Simulation summary

Ho3Fe2Ni (P-3m1, No. 164) was studied in GGA-PBE, where its volume per atom equals 19 Å³ per atom.

SrAgAs (P63/mmc) was studied in r²SCAN, where its volume per atom equals 25 Å³ per atom. Measurements on SrAgAs (P63/mmc) find a volume of 24.55 Å³/atom (diffraction).

Within GGA-PBEsol, ZrBeSi (P6_3/mmc, No. 194) ((10-10) biaxial strain, ε = +0.75%) is found to have a volume per atom of 14 Å³ per atom.

Within PET-OMat-S (machine-learned potential), MgCu2SiSe4 (Pmn2_1, No. 31) (-1.5% uniaxial deformation along [100]) is found to have a volume per atom of 22 Å³ per atom. Experimentally, unstrained MgCu2SiSe4 (Pmn21) has a volume of 21.98 Å³/atom (293 K, diffraction).

CuInO2 (P6_3/mmc, No. 194) was studied in revPBE, where its volume per atom equals 15 Å³ per atom. In experiments on CuInO2 (R-3m), the volume is 13.60 Å³/atom (diffraction).

Within GGA-PBEsol, PdNi3Ge2Si2 (Pm) (+2% uniaxial strain along [001]) is found to have a volume per atom of 13 Å³ per atom.

Fe2Pt2PdNi3 (Pmm2) (-4.5% uniaxial strain along [001]) was studied in GGA-PBEsol, where its volume per atom equals 12 Å³ per atom.

RuCuAl2 (P4/mmm, No. 123) was studied in PET-OMat-S (machine-learned potential), where its volume per atom equals 13 Å³ per atom.

HfSiO4 (F-43m, No. 216) (at 1.5 gigapascals) was studied in GGA-PBEsol (remark: doubtful), where its volume per atom equals 23 Å³ per atom. As measured, HfSiO4 (I41/amd) at ambient pressure has a volume of 10.73 Å³/atom (diffraction).

SnGe5Si2 (P3m1, No. 156) (-1% uniaxial deformation along [0001]) was studied in r²SCAN, where its volume per atom equals 23 Å³ per atom.

Within r²SCAN, TaNb2C3 (Immm, No. 71) is found to have a volume per atom of 11 Å³ per atom.

Ta3SiC4 (P-43m, No. 215) was studied in PET-OMAD-S (machine-learned potential), where its volume per atom equals 13 Å³ per atom.

Within vdW-DF-cx, MgHgSe2 (P3m1, No. 156) (-0.75% uniaxial deformation along [1-100]) is found to have a volume per atom of 29 Å³ per atom.

MoZr2N3 (P-3m1, No. 164) was studied in PET-MAD-S 1.6 (machine-learned potential), where its volume per atom equals 11 Å³ per atom.

Ba2SrHf3O9 (Cmmm, No. 65) was studied in r²SCAN, where its volume per atom equals 14 Å³ per atom.

CoNiGeSi (Pm, No. 6) ((001) biaxial strain, ε = -1%) was studied in GGA-PBE, where its volume per atom equals 13 Å³ per atom.

Within PET-OMAD-S (machine-learned potential), Au3Ag3Sn2 (Pmm2, No. 25) (+0.8% uniaxial deformation along [010]) is found to have a volume per atom of 19 Å³ per atom.

HgZnSe2 (R3m, No. 160) was studied in GGA-PBE, where its volume per atom equals 27 Å³ per atom.

Within AM05, NbRu2Al (Fm-3m) is found to have a volume per atom of 14 Å³ per atom. Experimentally, it has a volume of 14.43 Å³/atom (diffraction).

Within PBE+U, Na4FeNi2O6 (C2/m, No. 12) is found to have a volume per atom of 14 Å³ per atom.

CaCd2Sb2 (P-3m1) was studied in GGA-PBEsol, where its volume per atom equals 28 Å³ per atom. In experiments on it, the volume is 28.44 Å³/atom (diffraction).

Within PET-OMat-S (machine-learned potential), IrAl5 (R-3c, No. 167) ((0001) biaxial strain, ε = -0.8%) is found to have a volume per atom of 15 Å³ per atom.

Ga3AlN2As2 (Cmm2, No. 35) ((001) biaxial strain, ε = -1%) was studied in MACE-MPA-0 (machine-learned potential) (remark: doubtful: it relaxed to a cell whose proportions differ from the given one's by over 8%), where its volume per atom equals 16 Å³ per atom.

Within PW91, SiC (P3m1) is found to have a volume per atom of 11 Å³ per atom. When SiC (R3m) is measured, the volume is 10.36 Å³/atom (diffraction).

CdMnTe2 (Cmmm, No. 65) ((100) biaxial strain, ε = -2%) was studied in CHGNet 0.3.0 (machine-learned potential), where its volume per atom equals 27 Å³ per atom.

Within MACE-MPA-0 (machine-learned potential), CdMg5O6 (Cm, No. 8) is found to have a volume per atom of 13 Å³ per atom.

Within PW91, Sn2GeSi5 (Cm) (+2% uniaxial strain along [100]) is found to have a volume per atom of 25 Å³ per atom.

Hf3ZrMo8 (R3m) (+0.8% biaxial strain in the (0001) plane) was studied in GGA-PBEsol, where its volume per atom equals 18 Å³ per atom.

Within MACE-MPA-0 (machine-learned potential), TiIrO4 (Cmmm, No. 65) is found to have a volume per atom of 11 Å³ per atom.

TiBiAl2O6 (R32) was studied in GGA-PBE, where its volume per atom equals 10 Å³ per atom.

Within vdW-DF, Ti2PdZn (P4/mmm, No. 123) ((001) biaxial strain, ε = -3%) is found to have a volume per atom of 16 Å³ per atom.

SrCaPt6O8 (Pm-3, No. 200) was studied in GGA-PBE, where its volume per atom equals 13 Å³ per atom.